Compound; Space group; System; measured; Functional; Mean atomic volume [Å³ per atom]
Mg5ZnTe6; P-31m, no. 162; uniaxial [0001] strain of +1%; -; HSE06 hybrid DFT; 25.9
Nb6TeSe; Pm-3, no. 200; -; -; HSE06 hybrid DFT; 17.3
Cd3SeTe2; I-4m2; -; -; Stillinger-Weber (force field); 31.8
In3BN3P; P3m1, no. 156; -; -; HISS; 14.4
Pd3Au; Pmm2; -; -; EAM (force field); 15.4
NbCoGe; P63mc; -; -; r2SCAN meta-GGA; 14.5
L12-ordered Au3Cu; -; under biaxial strain of -1% in the (110) plane; unstrained Au3Cu (Pm-3m): volume 15.76 Å³/atom (diffraction); DFT-LDA; 15.2
HfZrMoRh; P4mm; at 6 GPa; -; HSE06 hybrid DFT; 17.2
In5GaAs2Sb4; Cm, no. 8; -; -; r2SCAN meta-GGA; 31.8
Zr2TeS; Pmc21, no. 26; -; -; MACE-MPA-0 (machine-learned potential); 22.2
MgZn3Te4; P3m1, no. 156; -; -; DFT-LDA; 28.2
Cd3MgSe3Te; P3m1, no. 156; -; -; r2SCAN meta-GGA; 29.9
MgCu2S2Se; I-4m2; -; -; DFT (PBEsol); 19.6
Sr2AuO2Br; R-3m, no. 166; -; -; r2SCAN meta-GGA; 23.2
chalcopyrite AgGaS2; -; under biaxial strain of +1.5% in the (110) plane; unstrained AgGaS2 (I-42d): volume 21.30 Å³/atom (diffraction); HSE06 hybrid DFT; 22.1
KAs3; I4/mcm, no. 140; -; -; DFT-LDA; 28.5